Computed values

compound & space group & case & functional & remark & result & measured \\
\hline
Mg₃SSe₂ & P3m1 & - & HSE06@PBE & - & calculated band gap 3.61 eV & - \\
In₄P₂AsSb & R3m & ε_biax = -0.8% in the (0001) plane & LAK & - & volume 29.7 Å³ per atom & - \\
TaGe & Pm & - & DFT-PBE & - & volume 18.1 Å³ per atom & - \\
Sc₂O₂Se & I4/mmm & - & SevenNet-0 (machine-learned potential) & without LO-TO splitting & highest zone-center phonon frequency 535 cm⁻¹ & - \\
YSbTe₄ & P6̄m2 & at p = 1.5 GPa & WC & - & density of states within about 0.2 eV of the Fermi level 0.571 states/eV per atom & - \\
tellurium & Pm3̄m & - & DFT-r2SCAN & - & density of states within about 0.2 eV of the Fermi level 0.544 states/eV per atom; mean Fermi velocity 16.09 10⁵ m/s & - \\
WHf₃O₈ & C2/m & - & MACE-MPA-0 (machine-learned potential) & - & lowest optical phonon at the zone centre (negative if imaginary) 79.75 cm⁻¹ & - \\
HfZrVN₃ & P3m1 & - & PET-MAD-S 1.6 (machine-learned potential) & - & formation energy -1.68 eV per atom & - \\
Y2ScGaN4 & R-3m & - & MACE-MPA-0 (machine-learned potential) & without LO-TO splitting & highest zone-center phonon frequency 575 cm⁻¹ & - \\
BaMnAu₂ & P4/mmm & ε_biax = -0.5% in the (110) plane & DFT-PBEsol & - & density of states within about 0.2 eV of the Fermi level 0.662 states/eV per atom; mean Fermi velocity 4.833 10⁵ m/s; spin polarisation near the Fermi level -42.67 %; largest spin moment on one atom 3.866 μB; energy relative to the unstrained cell 0.574 meV/atom; mean in-plane stress, positive in tension -0.744 GPa & - \\
Ca₂TiVO₆ & P4/mmm & - & DFT-r2SCAN & - & spin polarisation near the Fermi level 99.69 % & - \\
rocksalt lead selenide & - & - & DFT (LDA) & - & shear modulus (Hill average) 31.61 GPa; Young's modulus (Hill average) 80.17 GPa; elastic constant C11 152.8 GPa; elastic constant C12 10.05 GPa; elastic constant C44 17.02 GPa; Poisson's ratio (Hill average) 0.268 & shear modulus 25.4 GPa, Young's modulus 65.2 GPa (300 K, ultrasonic pulse-echo), C11 124 GPa (300 K), C12 19 GPa (300 K), C44 16 GPa (cubic), Poisson's ratio 0.29 (rock salt, ultrasonic sound velocity) \\
Mg₂GeSiO₆ & R3 & - & MACE-MPA-0 (machine-learned potential) & - & bulk modulus 176 GPa & - \\
PbCaHf₂O₆ & P4/mmm & - & DFT-PBEsol & - & density 8.533 g/cm³; mean distance to the nearest neighbour 2.208 Å; lattice constant a 5.777 Å; lattice constant c 4.084 Å; mean distance from the Pb site to its 12 nearest neighbours 2.908 Å & - \\
Hf2Au & I4/mmm & -1.5% uniaxial strain along [100] & revTPSS & - & density of states within about 0.2 eV of the Fermi level 0.349 states/eV per atom; mean Fermi velocity 5.153 10⁵ m/s; energy relative to the unstrained cell 2.021 meV/atom; uniaxial stress, positive in tension -2.308 GPa & - \\
cesium nickel chloride & P6₃/mmc & +2.4% axial strain in the [0001] direction & r²SCANh & - & calculated band gap 3.68 eV & unstrained CsNiCl3 (P63/mmc): optical gap 3.51 eV (powder, diffuse reflectance) \\
wurtzite zinc sulfide & - & +0.5% axial strain in the [0001] direction & DFT-PBE & without LO-TO splitting & highest zone-center phonon frequency 319 cm⁻¹ & unstrained ZnS (F-43m): highest zone-centre phonon 277.5 cm⁻¹ (16 K, Raman scattering) \\
In₂AlPAs₂ & Imm2 & shear strain of +4.5% between the [010] and [001] directions & GW (G0W0 from PBE) & - & calculated band gap 1.14 eV & - \\
TiMo₂C₃ & P6̄m2 & - & DFT-PBE & - & volume 10.5 Å³ per atom & - \\
Ga₂PAs & P3m1 & ε_biax = -3% in the (0001) plane & GLLB-SC & - & calculated smallest direct gap 1.806 eV & GaP0.5As0.5 (alloy, F-43m): smallest direct gap 2.04 eV (polycrystal, 1e+17 carriers per cm³, 300 K, electroreflectance) \\
In₂PAs & P4̄m2 & ε_biax = -1.5% in the (001) plane & PET-OMAD-S (machine-learned potential) & - & volume 26.4 Å³ per atom & - \\
Pb₂HfSnO₆ & Fm3̄m & at p = 4.5 GPa & SevenNet-l3i5 (machine-learned potential) & - & volume 13.8 Å³ per atom & - \\
Sr₃Hf₃Al₂C₂ & P4̄m2 & - & DFT-PBE & - & volume 22.8 Å³ per atom & - \\
La₂RuAlO₆ & P4/mmm & - & DFT-r2SCAN & - & density of states within about 0.2 eV of the Fermi level 0.170 states/eV per atom; spin polarisation near the Fermi level -93.83 %; largest spin moment on one atom 0.772 μB & - \\
VNbO5 & Pm & +1.6% biaxial strain in the (001) plane & GW (G0W0 from PBEsol) & - & calculated smallest direct gap 2.654 eV & - \\
Pd2Co2GeSi & P-6m2 & - & DFT-PBEsol & not the ground state & formation energy -0.24 eV per atom & - \\
MnVPSb & P3m1 & at p = 2 GPa & DFT-PBEsol & - & lattice constant a 3.208 Å; lattice constant c 6.660 Å; density 7.234 g/cm³; mean distance to the nearest neighbour 2.392 Å; mean distance from the P site to its 6 nearest neighbours 2.324 Å & - \\
Cu2ZnHfSe4 & I-42m & at 4 GPa & DFT-r2SCAN & - & volume 21.7 Å³ per atom & - \\
Ge2TeSe & P4/mmm & - & r²SCAN+rVV10 & - & volume 24.2 Å³ per atom & - \\
Tl₂MgZnH₆ & Fm3̄m & ε_biax = +1.6% in the (110) plane & DFT-PBEsol & - & energy relative to the unstrained cell 1.785 meV/atom; mean in-plane stress, positive in tension 1.645 GPa & - \\
CaMgBiF & P4/nmm & - & DFT-r2SCAN & - & formation energy -1.93 eV per atom & - \\
hafnium silicate & I4̄m2 & at the lattice parameters of HfTiO₄ & DFT-PBEsol & - & lowest optical phonon at the zone centre (negative if imaginary) -224.9 cm⁻¹ & - \\